compound, symmetry, case, method, remark, result, measured
AlFe2W, Fm-3m, -, PBEsol, not the ground state, volume per atom 12.1 Å3/atom, -
PdPt, P4/mmm, on the lattice of NiPt, PBEsol, -, B0 494 GPa, -
Cu2PbO2, C2/c, -, r²SCAN, -, average distance from the Cu site to its 2 nearest neighbors 1.851 angstrom, -
Li2TaNbO6, P4/m, at 20 GPa, PBEsol, -, electron effective mass m* 0.45 m_0, -
SnZnBr6, -, "ultrathin sheet, isotropic in-plane strain of +1%", PW91, doubtful, electron effective mass m* 1.05 m_0, -
rock-salt RbF, Fm-3m, -, RPBE, -, ΔE (vs. Pm-3m phase) -124.0 meV atom⁻¹, -
hcp Cu, P63/mmc, -, PET-OMat-S (machine-learned potential), -, elastic constant C44 40.97 GPa; Voigt-Reuss-Hill Poisson ratio ν_VRH 0.349; polycrystalline longitudinal sound velocity 4.810 km s⁻¹; S-wave velocity of the polycrystalline material 2.319 km s⁻¹; Debye temperature derived from elastic moduli 340.8 K, "Cu (Fm-3m): longitudinal speed of sound = 5.01 km/s (approximate), transverse speed of sound = 2300 m/s, or 2.3 km/s (298 K), Debye temperature = 343 K (compiled low-temperature limit); Cu (fcc, Fm-3m): Poisson's ratio = 0.33 (polycrystal)"
HfZr, Cmmm, at 4.5 GPa, PBE, -, maximum first-shell Hf–neighbour separation r_max 3.159 angstrom; volume change -4.282 %, -
SnHfCu4O8, P2/m, same cell size and shape as Cd4HfSnO8, PBE, -, net magnetic moment μ 0.05 μ_B/atom, -
Mo2SSe3, -, "ultrathin sheet, uniaxial Δa/a0 = +2%, with a the shortest lattice vector", GFN1-xTB (tight binding), without LO-TO splitting, highest phonon wavenumber at q = 0 (without LO–TO splitting) 352 cm^-1, -
PtHfS4, P2/m, "ε_biax = +1.5% in the (100) plane, all other strains zero", LDA, -, elastic strain energy 4.235 meV atom⁻¹; mean in-plane normal stress in the tension-positive convention 2.435 GPa, -
Cr3Te2Se, P-6m2, -, PBEsol, -, ΔHf 0.07 eV per atom, -